With MACE-MPA-0 (machine-learned potential), we obtain for cubic Ge<sub>7</sub>C in P-43m, cubic an atomic volume of 19.9 Å^3/atom.
Calculations on the (100) surface of ThOs2Si2 in I4/mmm (8.4 Å film) with r2SCAN+SOC yield an electron work function of 4.34 eV.
Calculations on ordered inverse spinel Mg<sub>2</sub>TiO<sub>4</sub> with AM05 yield a calculated maximum gap around the Fermi energy of 3.590 eV and a calculated highest occupied to lowest unoccupied eigenvalue gap of 3.590 eV.
With WC, we obtain for MgHgSeTe in P3m1 a calculated highest occupied to lowest unoccupied eigenvalue gap of 0.000 eV.
With revTPSS, we obtain for a neutral Si-on-Ge antisite in GeSi3C3Sn in Cm (32-atom cell, from the pure elements) (remark: doubtful: it includes the strain energy of another functional's geometry) a formation energy of -0.25 eV.
Calculations on a monoclinic ordered Zr<sub>0.5</sub>Ti<sub>0.5</sub>Si(010) slab in P2<sub>1</sub>/m, monoclinic (7.4 Å film) with PBEsol yield a surface energy per unit area of 2.07 J/m2.
With LDA, we obtain for a Se-for-S substitution (next to 3 Bi) in monoclinic BiSb<sub>3</sub>S<sub>2</sub>Te<sub>4</sub> in Cm, monoclinic (1 in 6) (remark: doubtful: it includes the strain energy of another functional's geometry) a substitution energy E<sub>sub</sub> of 0.15 eV.
With PET-OMat-S (machine-learned potential), we obtain for an orthorhombic TiPtSi<sub>2</sub>(010) slab in Pmn2<sub>1</sub>, orthorhombic (10.9 Å film) a surface energy per unit area of 1.49 J/m2.
Calculations on tetragonal TaNbP<sub>2</sub>O<sub>10</sub> in P4mm, tetragonal with LAK (remark: doubtful) yield a direction-averaged hole mass m<sub>h</sub> (harmonic mean) of 1.906 m₀.
Calculations on MgCdGe2As4 in I-4 with PBE yield a unit-cell parameter a of 6.027 Å and a lattice parameter c of 11.38 Å.
Calculations on a monoclinic BiAs(100) slab in C2/m, monoclinic (3.6 Å film) with vdW-DF-cx yield an electron affinity (EA) of 4.52 eV.
Calculations on molybdomenite (PbSeO<sub>3</sub>) with LDA yield a calculated electronic band gap of 2.57 eV. Experimentally, it has a band gap of 3.17 eV.
Calculations on a trigonal AuYS<sub>2</sub>(11-20) slab in P3m1, trigonal (4.4 Å film) with PET-OMAD-S (machine-learned potential) (remark: doubtful: the cells may differ in a second way, such as a distortion that only some of them made, so their differences needn't come from the stated change) yield a surface energy per unit area of 0.25 J/m2.
With PBEsol, we obtain for a 2D sheet of Bi<sub>2</sub>InSbTe<sub>6</sub> (remark: doubtful) a VBM depth below vacuum of 5.13 eV.
Calculations on tetragonal ScZr<sub>2</sub>TaO<sub>8</sub> in I-4, tetragonal with SevenNet-l3i5+D3(BJ) (machine-learned potential) yield a ΔE<sub>f</sub> of -3.27 eV atom⁻¹.
Calculations on rhombohedral ordered Ge<sub>0.25</sub>Sn<sub>0.75</sub> in R3m, rhombohedral with PBEsol yield a D(E) averaged from about 0.4 eV below to about 0.4 eV above E<sub>F</sub> of 0.121 states/eV per atom.
Calculations on monoclinic CaSb<sub>2</sub> in P2<sub>1</sub>/m, monoclinic with PBEsol yield a D(E) averaged from about 0.4 eV below to about 0.4 eV above E<sub>F</sub> of 0.294 states/eV per atom.
With PBEsol, we obtain for rhombohedral ZrNbC<sub>2</sub> in R-3m, rhombohedral a unit-cell parameter a of 3.211 Å and a lattice parameter c of 15.79 Å.
With HSE06@PBE, we obtain for a (001) slab of chlorargyrite (AgCl) (14.0 Å film) a VBM depth below vacuum of 6.68 eV. In experiments on AgCl (Fm-3m), the ionisation energy is 6 eV (photoemission threshold).
With AM05, we obtain for neutral C in an interstitial position in Cu3Au-type Pt<sub>3</sub>Cd (32-atom cell, Pt-rich) (remark: doubtful: it includes the strain energy of another functional's geometry) a formation energy of 0.36 eV.
Calculations on the (100) surface of Co2NiSi6 in I4/mmm (7.5 Å film) with LDA (remark: doubtful: it includes the strain energy of another functional's geometry) yield a surface energy per unit area of 2.01 J/m2.
With r2SCAN+rVV10, we obtain for a Zn-for-Al substitution (site 2 of 4) in monoclinic ordered AlAs<sub>0.875</sub>Sb<sub>0.125</sub> in C2, monoclinic (1 in 16) a substitution energy E<sub>sub</sub> of 1.28 eV.
With LAK, we obtain for a 2D sheet of trigonal ZrSn<sub>3</sub>Se<sub>8</sub> in P-3m1, trigonal (1 layer) an effective mass of electrons of 0.32 m₀.
Calculations on a neutral vacant In site in β-InSe in P6<sub>3</sub>/mmc, hexagonal (32-atom cell) with r2SCAN+D3(BJ) (remark: doubtful: the moment doesn't fit the electron count, so bands are partly filled on this k-mesh) yield a calculated maximum gap around the Fermi energy of 0.416 eV and a calculated highest occupied to lowest unoccupied eigenvalue gap of 0.000 eV. In experiments on undoped InSe (P63/mmc), the band gap is 1.34 eV (12 K, photoluminescence).